{"compound": "GeSiO4", "space_group": "C2221", "method": "GGA-PBEsol", "a [Å]": 7.042, "unit-cell parameter b [Å]": 7.046, "cell parameter along the c axis [Å]": 6.997}
{"compound": "MnHfO3", "space_group": "R3c", "system": "Sb replacing Mn, 1 in 8", "method": "GGA-PBE", "a [Å]": 5.454, "cell parameter along the c axis [Å]": 14.37, "⟨d⟩ from the doped site to its 6 NNs [Å]": 2.307, "relative change in mean atomic volume [%]": 1.894}
{"compound": "6H-zinc sulphide", "expt.": "a = 3.82, c = 18.72 Å (6H), density 4.099 g/cm³ (6H)", "method": "DFT-LDA", "a [Å]": 3.743, "cell parameter along the c axis [Å]": 18.38, "theoretical density [g/cc]": 4.353, "average nearest-neighbor distance ⟨d_NN⟩ [Å]": 2.293, "min. internuclear distance [Å]": 2.293}
{"compound": "YSc2N3", "space_group": "P2/m", "method": "GGA-PBEsol", "a [Å]": 5.643, "unit-cell parameter b [Å]": 3.260, "cell parameter along the c axis [Å]": 7.979}
{"compound": "WMoSe4", "space_group": "P-6m2", "system": "Cr replacing Mo, 1 in 4", "method": "PBE+D3(BJ)", "remark": "doubtful", "a [Å]": 3.269, "cell parameter along the c axis [Å]": 12.74, "⟨d⟩ from the doped site to its 6 NNs [Å]": 2.452, "relative change in mean atomic volume [%]": -0.854}
{"compound": "PaPt3", "space_group": "P63/mmc", "expt.": "a = 5.704, c = 4.957 Å (powder, Debye-Scherrer X-ray diffraction)", "method": "r²SCAN", "a [Å]": 5.715, "cell parameter along the c axis [Å]": 5.088, "theoretical density [g/cc]": 18.84, "average nearest-neighbor distance ⟨d_NN⟩ [Å]": 2.840, "min. internuclear distance [Å]": 2.834}
{"compound": "wurtzite CdS", "space_group": "P63mc", "expt.": "a = 4.135, c = 6.712 Å (wurtzite, 298 K, X-ray diffraction)", "method": "GGA-PBEsol", "a [Å]": 4.130, "cell parameter along the c axis [Å]": 6.721}
{"compound": "rock salt lithium bromide", "space_group": "Fm-3m", "system": "Mn replacing Li, 6.25% Mn", "method": "GGA-PBE", "a [Å]": 5.522, "⟨d⟩ from the doped site to its 6 NNs [Å]": 2.760, "relative change in mean atomic volume [%]": 0.518}
{"compound": "defect stannite ZnIn2Se4", "space_group": "I-42m", "expt.": "a = 5.71, c = 11.449 Å (defect zincblende, MgIn2Te4 type); ZnIn2Se4 (defect chalcopyrite, I-4): density 5.44 g/cm³", "method": "r²SCAN", "a [Å]": 5.809, "cell parameter along the c axis [Å]": 11.43, "theoretical density [g/cc]": 5.259, "average nearest-neighbor distance ⟨d_NN⟩ [Å]": 2.510, "average bond length from Se to its 3 closest atoms [Å]": 2.561}
{"compound": "MoSeTe", "space_group": "P-6m2", "system": "Nb replacing Mo (next to 6 Se), 1 in 8", "method": "rev-vdW-DF2", "a [Å]": 3.440, "cell parameter along the c axis [Å]": 13.41, "⟨d⟩ from the doped site to its 6 NNs [Å]": 2.597, "relative change in mean atomic volume [%]": 0.347}
{"compound": "TiMo", "space_group": "C2/m", "method": "DFT-LDA", "a [Å]": 9.925, "unit-cell parameter b [Å]": 3.094, "cell parameter along the c axis [Å]": 6.331, "theoretical density [g/cc]": 7.879, "average nearest-neighbor distance ⟨d_NN⟩ [Å]": 2.634, "cell angle beta (conventional cell) [deg]": 110.7}
{"compound": "pyrargyrite (silver thioantimonite)", "system": "As replacing Sb, 1 in 6", "method": "r²SCAN", "a [Å]": 10.90, "cell parameter along the c axis [Å]": 9.251, "⟨d⟩ from the doped site to its 3 NNs [Å]": 2.288, "relative change in mean atomic volume [%]": -0.797}
{"compound": "SnGe3", "space_group": "P3m1", "system": "Sb substituting for Sn, 25% Sb", "method": "r²SCAN", "a [Å]": 4.183, "cell parameter along the c axis [Å]": 6.876, "⟨d⟩ from the doped site to its 4 NNs [Å]": 2.669, "relative change in mean atomic volume [%]": 0.915}
{"compound": "InGaAs2", "space_group": "P3m1", "system": "Zn replacing In (site 1 of 2), 1 in 8", "method": "r²SCAN", "a [Å]": 4.116, "cell parameter along the c axis [Å]": 13.70, "⟨d⟩ from the doped site to its 4 NNs [Å]": 2.441, "relative change in mean atomic volume [%]": -1.847}
{"compound": "IrSeTe", "space_group": "R3", "method": "GGA-PBE", "a [Å]": 8.935, "cell parameter along the c axis [Å]": 10.97}
{"compound": "PbSiGe2", "space_group": "R3m", "method": "GGA-PBE", "a [Å]": 4.227, "cell parameter along the c axis [Å]": 21.12, "theoretical density [g/cc]": 5.802, "average nearest-neighbor distance ⟨d_NN⟩ [Å]": 2.516, "min. internuclear distance [Å]": 2.417}
{"compound": "Ti5Ge3", "space_group": "P63/mcm", "system": "Mn substituting for Ti (15-fold site), 1 in 20", "method": "GGA-PBEsol", "a [Å]": 7.488, "cell parameter along the c axis [Å]": 5.146, "⟨d⟩ from the doped site to its 15 NNs [Å]": 2.994, "relative change in mean atomic volume [%]": -0.557}
{"compound": "CdMgS2", "space_group": "P3m1", "method": "GGA-PBEsol", "a [Å]": 4.076, "cell parameter along the c axis [Å]": 6.578}
{"compound": "Cs2YAgF6", "space_group": "Fm-3m", "method": "r²SCAN", "a [Å]": 9.222, "theoretical density [g/cc]": 4.883, "average nearest-neighbor distance ⟨d_NN⟩ [Å]": 2.413, "min. internuclear distance [Å]": 2.166}
{"compound": "In5AlN2Sb4", "space_group": "Pm", "system": "Ge replacing In (site 3 of 5), 10% Ge", "method": "r²SCAN", "a [Å]": 7.311, "unit-cell parameter b [Å]": 4.215, "cell parameter along the c axis [Å]": 10.17, "mean dopant–nearest-neighbour distance [Å]": 1.923, "relative change in mean atomic volume [%]": -0.689}
{"compound": "NiS2O8", "space_group": "R3", "method": "GGA-PBEsol", "a [Å]": 7.902, "cell parameter along the c axis [Å]": 22.04}
{"compound": "Ca2AuN", "space_group": "P21/m", "method": "GGA-PBEsol", "a [Å]": 3.513, "unit-cell parameter b [Å]": 4.862, "cell parameter along the c axis [Å]": 9.131}
{"compound": "Mg5ZnO6", "space_group": "P2/m", "system": "Al replacing Zn, 1 in 4", "method": "GGA-PBE", "a [Å]": 5.231, "unit-cell parameter b [Å]": 3.024, "cell parameter along the c axis [Å]": 7.396, "⟨d⟩ from the doped site to its 6 NNs [Å]": 1.998, "relative change in mean atomic volume [%]": 0.721}
{"compound": "ceria (cerium dioxide)", "system": "Nd replacing Ce, 1 in 8", "method": "GGA-PBE", "a [Å]": 5.462, "⟨d⟩ from the doped site to its 8 NNs [Å]": 2.370, "relative change in mean atomic volume [%]": -0.099}
{"compound": "Mo2SSe3", "space_group": "P3m1", "system": "Sc replacing Mo (next to 6 Se), 1 in 8", "method": "PBE+D3(BJ)", "a [Å]": 3.281, "cell parameter along the c axis [Å]": 12.48, "⟨d⟩ from the doped site to its 6 NNs [Å]": 2.591, "relative change in mean atomic volume [%]": 1.611}
{"compound": "HfWTi2O8", "space_group": "Cmm2", "method": "GGA-PBEsol", "a [Å]": 6.595, "unit-cell parameter b [Å]": 6.705, "cell parameter along the c axis [Å]": 6.041}
{"compound": "cubic Pt3Al", "system": "In replacing Al, 1 in 8", "method": "GGA-PBE", "a [Å]": 3.934, "⟨d⟩ from the doped site to its 12 NNs [Å]": 2.836, "relative change in mean atomic volume [%]": 1.310}
{"compound": "Zn6As3BrCl2", "space_group": "P31m", "method": "GGA-PBEsol", "a [Å]": 7.068, "cell parameter along the c axis [Å]": 6.631, "theoretical density [g/cc]": 4.444, "average nearest-neighbor distance ⟨d_NN⟩ [Å]": 2.413, "min. internuclear distance [Å]": 2.342}
{"compound": "In4Sb3As", "space_group": "P-43m", "method": "GGA-PBE", "a [Å]": 6.526}
{"compound": "NbW3Te8", "space_group": "Pm", "method": "PBE+D3(BJ)", "a [Å]": 6.369, "unit-cell parameter b [Å]": 3.502, "cell parameter along the c axis [Å]": 13.27, "theoretical density [g/cc]": 9.365, "average nearest-neighbor distance ⟨d_NN⟩ [Å]": 2.751, "cell angle beta (conventional cell) [deg]": 94.05}
{"compound": "AuCu5Sn6", "space_group": "P-3m1", "system": "In replacing Sn (site 3 of 3), 5.56% In", "method": "GGA-PBE", "a [Å]": 4.217, "cell parameter along the c axis [Å]": 15.61, "⟨d⟩ from the doped site to its 6 NNs [Å]": 2.803, "relative change in mean atomic volume [%]": -0.287}
{"compound": "CuHg3S4", "space_group": "Pmm2", "method": "GGA-PBEsol", "a [Å]": 3.977, "unit-cell parameter b [Å]": 8.076, "cell parameter along the c axis [Å]": 5.693}